| compound | symmetry | case | method | mean atomic volume [A^3/atom] | measured |
|---|---|---|---|---|---|
| Ag₃AsSe₃ | No. 161 | at 6 GPa | PET-MAD-S 1.6 (machine-learned potential) | 20.4 | Ag3AsSe3 (R3c) at ambient pressure: volume = 23.06 Å³/atom (diffraction) |
| NiCuP | No. 189 | - | PBE | 11.9 | - |
| fluorite-type SnO2 | Fm-3m | - | PBE | 11.7 | SnO2 (P42/mnm): volume = 11.92 Å³/atom (diffraction) |
| AlPdYO₄ | No. 107 | - | PBE | 12.8 | - |